Simulation summary

compound; space group; case; method; result; measured
AlWO4; C2/m; under biaxial strain of -1% in the (010) plane; r²SCAN; atomic volume 10 A^3/atom; unstrained AlWO4 (C2/m): volume = 9.78 Å³/atom (diffraction)
LiGeNO; Pmmn; -; SCAN; calculated band-gap energy 2.5 eV; -
ScZrRuCo; P4mm; -; GGA-PBEsol; atomic volume 16 A^3/atom; -
Ta2SrBa3O9; P63/m; -; r2SCAN+D3(BJ); "average electronic part of the relative permittivity 3.728; n∞ (orientational average) 1.931; optical anisotropy Δn (ne − no) -0.082"; -